Computed values

V2FeCo (space group P4/mmm) | RPA@PBEsol (remark: doubtful: it includes the strain energy of another functional's geometry) | E_f: -0.1 eV atom⁻¹
TiNBr (space group R-3m), +0.75% biaxial strain in the (0001) plane | evGW0@r2SCAN | computed Eg (direct): 2.599 eV
Mn2IrCo3Ga2 (space group P-4m2) | mBEEF (remark: doubtful: it includes the strain energy of another functional's geometry) | E_f: -0.4 eV atom⁻¹
alpha-KrF2 (space group I4/mmm) | vdW-DF2 | average electron effective mass: 1.16 m_e
IrPd2 (space group I4/mmm) | hybrid DFT (HSE06) | density of states N(E) averaged over approximately EF ± 0.2 eV: 1.102 states/eV per atom | ⟨vF⟩: 5.297 10⁵ m/s
AgCuZnGeTe4 (space group I-4), -1% biaxial strain in the (001) plane | hybrid DFT (HSE06) (remark: doubtful) | computed Eg (direct): 0.374 eV
CS2 (carbon disulfide) (space group P42/mnm), at 1 GPa | r2SCAN+D3(BJ) (remark: without LO-TO splitting) | ω_max(Γ): 1542 1/cm; vs experiment: CS2 (Cmce) at ambient pressure: highest zone-centre phonon = 1530 cm⁻¹ (ATR infrared)
SrY2S4 (space group P2/m) | PET-OMAD-S (machine-learned potential) | E_f: -2.2 eV atom⁻¹
RhSn2 (space group I4/mcm), +2% biaxial strain in the (001) plane, other dimensions held | AM05 | computed Eg: 0.0 eV; vs experiment: unstrained RhSn2 (C16, I4/mcm): band gap = 0 eV (a metal, no gap)
BaSn2 (space group P6/mmm) | hybrid DFT (HSE06) | density of states N(E) averaged over approximately EF ± 0.2 eV: 0.504 states/eV per atom | second-order elastic constant C11: 39.33 GPa | second-order elastic constant C12: 59.23 GPa | second-order elastic constant C13: 12.63 GPa | second-order elastic constant C33: 40.43 GPa | second-order elastic constant C44: 20.20 GPa
In5AlAs2P4 (space group P1), +0.5% biaxial strain in the (010) plane | DFT (r2SCAN) | average electron effective mass: 0.08 m_e
CCrMo (space group P3m1) | DFT (r2SCAN) | E_f: 0.1 eV atom⁻¹
ZrFeCo4 (space group F-43m), -2.4% biaxial strain in the (001) plane | DFT (r2SCAN) | density of states N(E) averaged over approximately EF ± 0.2 eV: 0.755 states/eV per atom | spin polarisation of the electronic states near the Fermi level: -46.09 % | max. atomic spin moment ms: 3.095 μ_B | element-resolved orbital moment for the most magnetic element: 0.070 μ_B | strain energy per atom: 9.000 meV atom⁻¹ | average in-plane stress (σxx + σyy)/2 (tensile > 0): -4.904 GPa
SrCaCu2As2 (space group P-3m1), +0.75% uniaxial strain along [0001] | hybrid DFT (HSE06) | computed Eg (direct): 0.953 eV
SiCl2F3I (space group Cmce), at 0.5 GPa | HSE06+D3(BJ) | average electron effective mass: 1.39 m_e
C2H8ZnN2O4Te2 (space group P21/c), at 8 GPa | N12 (remark: doubtful) | average electron effective mass: 0.97 m_e
PdCo2Sn4 (space group C2/m), +1.6% biaxial strain in the (100) plane | DFT (PBEsol) | density of states N(E) averaged over approximately EF ± 0.2 eV: 0.679 states/eV per atom | strain energy per atom: 5.774 meV atom⁻¹ | average in-plane stress (σxx + σyy)/2 (tensile > 0): 3.013 GPa
FeAu (space group R-3m), no spin | DFT (r2SCAN) | average volume per atom: 14 Å^3/atom
Mn3Co2Ni7 (space group Pmmm), at 4 GPa | DFT (r2SCAN) | magnetization M: 1.5 Bohr magnetons per atom
BaInCuS3 (space group Cmcm) | PET-OMAD-S (machine-learned potential) (remark: without LO-TO splitting) | ω_max(Γ): 276 1/cm
YZn2Sn2 (space group P4/nmm) | DFT (r2SCAN) | density of states N(E) averaged over approximately EF ± 0.2 eV: 0.416 states/eV per atom
MnPt (platinum manganese) (space group P4/mmm) | DFT (r2SCAN) | density: 14.02 g cm⁻³ | average nearest-neighbour interatomic distance: 2.719 Å | a-axis length: 2.845 Å | unit-cell parameter c: 3.659 Å | avg. NN distance at the Pt site (12 neighbors): 2.761 Å; vs experiment: a = 2.83 Å (β', CuAu I type (L1_0), primitive tetragonal cell)
Ba2MgAs2 (space group Ibam) | PET-OMAD-S (machine-learned potential) (remark: without LO-TO splitting) | ω_max(Γ): 291 1/cm
AgCd2AlSe4 (space group P1), P1 order with 58% unlike pairs | DFT (PBEsol) | average volume per atom: 26 Å^3/atom
Cu3Bi (space group P63/mmc) | DFT (r2SCAN) | E_f: 0.2 eV atom⁻¹
Ba2GdSbO6 (space group Fm-3m) | GAM | average volume per atom: 16 Å^3/atom
Ta5W3 (space group P4/mmm), -1.6% uniaxial strain along [001] | DFT (PBEsol) | computed Eg: 0.0 eV
Sn5C4O (space group Immm), -1.5% biaxial strain in the (001) plane | DFT (r2SCAN) | density of states N(E) averaged over approximately EF ± 0.2 eV: 0.129 states/eV per atom | strain energy per atom: 6.368 meV atom⁻¹ | average in-plane stress (σxx + σyy)/2 (tensile > 0): -5.067 GPa
MgZn4Se2Te3 (space group R3m) | hybrid DFT (HSE06) | E_f: -0.8 eV atom⁻¹
Zr2PtS6 (space group P-3m1) | vdW-DF3-opt1 | computed Eg (direct): 1.091 eV
ScRuZn5 (space group P4/mmm), +2.4% biaxial strain in the (001) plane | MS-PBEl (remark: doubtful: the differences between the cells may be largely numerical noise or rounding) | average volume per atom: 17 Å^3/atom
MgCd5S6 (space group C222) | DFT (r2SCAN) | average electron effective mass: 0.18 m_e